DFT results

Within HSE06@PBE, orthorhombic ordered Cd₀.₅Zn₀.₅Se (Pmc2₁, #26) (at the lattice parameters of CdZnS₂) is found to have a computed band-gap energy of 2.16 eV. In experiments on unstrained Cd0.5Zn0.5Se (alloy, F-43m), the band gap is 2.1 eV (experimental value quoted from Adachi's 2009 compilation).
Within DFT (PBEsol), triclinic CuMnO₂ (P1̄, #2) (at the lattice parameters of NaMnO₂) is found to have a computed band-gap energy of 0.00 eV.
Within DFT (PBEsol), monoclinic ordered Rb₂Zn₀.₅Hg₀.₅Cl₄ (Pm, #6) (at the lattice parameters of Cs₄ZnHgCl₈) is found to have a computed band-gap energy of 3.10 eV.
rhombohedral ordered Sc₀.₅Al₀.₅N (R3̄m, #166) (biaxially strained by +1% in the (101̄0) plane) was studied in r²SCAN+rVV10, where its computed band-gap energy equals 1.22 eV.
Within PBE0@PBE, ferroelectric NaNO₂ (-3.6% biaxial strain in (100), no Poisson relaxation) is found to have a computed band-gap energy of 5.16 eV. As measured, unstrained NaNO2 (Imm2) has an optical gap of 3.14 eV (293 K).
Within DFT (PBEsol), orthorhombic BaPbSn₂O₆ (Amm2, #38) (biaxially strained by +2% in the (001) plane) is found to have a computed band-gap energy of 0.27 eV.
Within HSE06@PBE, trigonal MoSSe (P3m1, #156) is found to have a computed band-gap energy of 0.97 eV. Experimentally, MoSSe (P3m1) has an optical gap of 1.78 eV (film, 1 layer, 0 K, photoluminescence of the neutral exciton).
Within HSE06 hybrid DFT, Li2VCrO4 (C2/m) (+3% uniaxial strain along [001]) is found to have a computed band-gap energy of 2.64 eV.
Within DFT (PBEsol), tetragonal Sr₂TiRuO₆ (I4/m, #87) (biaxially strained by -0.8% in the (001) plane) is found to have a computed band-gap energy of 0.00 eV.
Within HSE06 hybrid DFT, Ca4SbNbS8 (C2/m) is found to have a computed band-gap energy of 0.00 eV.
tetragonal TiSF₂ (P4/mmm, #123) was studied in HSE06 hybrid DFT, where its computed band-gap energy equals 0.67 eV.
tetragonal NbP (I4₁md, #109) (-2% uniaxial strain parallel to [110]) was studied in HSE06 hybrid DFT (remark: doubtful: the step to a band edge, which was taken from another method's bands, may not hold here), where its computed band-gap energy equals 0.00 eV. When unstrained NbP (non-centrosymmetric tetragonal, I41md) is measured, the band gap is 0 eV (metallic, no gap).